Computed values

- MoWPt4 (P6/mmm): AM05 density of states within about 0.4 eV of the Fermi level 0.782 states/eV per atom
- Co2NiAg (I4/mmm), Au substituting for Co, 1 in 18: TM (remark: doubtful: it includes the strain energy of another functional's geometry) substitution energy 0.02 eV
- PdPt4Fe5(110) (#10), film thickness 6.9 Å: r2SCAN surface energy 2.19 J/m2
- Ag2AuGeSe4 (#82): r2SCAN density of states within about 0.4 eV of the Fermi level 0.503 states/eV per atom
- SnSrS2(100) (#11), film thickness 8.4 Å: HSE06 calculated band gap 1.89 eV
- MgSc2Hf (R-3m), (10-10) surface, 4.6 Å film: r2SCAN calculated band gap 0.00 eV
- MoB3 (#166), substitutional P impurity at the B site (P(B)), 1-in-24 replacement: r2SCAN density of states within about 0.4 eV of the Fermi level 0.202 states/eV per atom
- Ga2Ag2S3Te (#5), substitutional Pb impurity at the Ga site (Pb(Ga)), 1-in-8 replacement: PBEsol substitution energy 1.59 eV
- Al2Cu3Ag2(001) (#12), film thickness 20.8 Å: PBEsol work function 4.35 eV
- NaH2I (#11), two-dimensional (2D) nanosheet, 2 monolayers: LDA ionization potential 6.12 eV
- α-IrV(100) (#65), film thickness 8.6 Å: HSE06 work function 4.68 eV
- Y8As4PSe3 (R-3m), neutral As-on-Se antisite, 32-atom cell: r2SCAN+SOC density of states within about 0.4 eV of the Fermi level 0.253 states/eV per atom
- PtTiZr2S8 (#10): HSE06+D3 lattice constant a 6.141 Å, lattice constant b 3.562 Å, lattice constant c 11.60 Å, density 4.464 g/cm³, mean distance to the nearest neighbour 2.469 Å, β of the conventional cell 90.22 °
- Pt2SnZrS8 (#156), neutral Li at an interstitial site (Li(i)), 36-atom supercell, referenced to the pure elements: LDA (remark: doubtful: it includes the strain energy of another functional's geometry) formation energy -2.00 eV
- PbLi2GeSe4(100) (#121), film thickness 6.8 Å: WC electron affinity 4.09 eV
- Al3Ga5Se7S (#156): rVV10 shear modulus (Hill average) 17.62 GPa, Young's modulus (Hill average) 44.63 GPa, elastic constant C11 89.28 GPa, elastic constant C12 24.80 GPa
- Mg3Pb5S7Se (Cm), Te substituting for S (site 7 of 7), 1 in 21: PBEsol+D3 (remark: doubtful: it includes the strain energy of another functional's geometry) substitution energy 1.23 eV
- CuGeP2, slab model of the (110) surface, thickness ≈ 8 Å, indices referred to the ordered cell, Sb substituted for the outermost P: r2SCAN density of states within about 0.2 eV of the Fermi level 0.258 states/eV per atom
- 2H-MoSSe (#186): HSE06@PBE calculated band gap 1.25 eV [measured: MoSSe (P3m1): optical gap 1.78 eV (film, 1 layer, 0 K, photoluminescence of the neutral exciton)]
- In8CoCa2 (#123), neutral vacancy on the In sublattice (V(In)) (site 1 of 3), 33-atom supercell, referenced to the pure elements: LDA (remark: doubtful: it includes the strain energy of another functional's geometry) formation energy 1.13 eV
- Cd2Mg2CsAs3 (#99): HSE06 calculated widest gap near the Fermi level 1.645 eV, calculated gap between filled and empty levels 1.645 eV
- Ni6CoFe3(010) (#11), film thickness 4.0 Å: HSE06 (remark: doubtful) work function 4.61 eV
- In2ZnLaMg (#119), neutral vacancy on the Zn sublattice (V(Zn)), 25-atom supercell, referenced to the pure elements: r2SCAN formation energy 1.46 eV
- 1T-TiTe2: rev-vdW-DF2 volume 26.5 Å³/atom [measured: volume 26.76 Å³/atom (diffraction)]
- CsMo3S3 (P63/m), (0001) surface, 8.8 Å film: r2SCAN mean distance to the nearest neighbour 2.602 Å, distance between the film's outermost nuclei 6.683 Å, shortest distance between two atoms 2.434 Å
- CsLiTiF6 (P312): PBEsol static dielectric constant 6.6
- Ba2SbSnP(010) (#11), film thickness 4.6 Å: PBEsol ionization potential 3.59 eV
- PdSr2Ba6(111) (#225), film thickness 7.2 Å: SevenNet-l3i5 (machine-learned potential) surface energy 0.00 J/m2
- CdAl4As4Se (R3m), S substituting for As (site 1 of 4), 1 in 16: HSE06 substitution energy 0.59 eV
- Mn3Si4(101) (#139), film thickness 8.5 Å: r2SCAN work function 4.69 eV
- NbNi3 (Pmmn), (001) surface, 13.5 Å film: LDA work function 4.52 eV
- Hg3CdSe2Te2 (#160), neutral vacancy on the Hg sublattice (V(Hg)) (next to 1 Se and 3 Te), simulation box of 32 atoms: HSE06 calculated gap between filled and empty levels 0.000 eV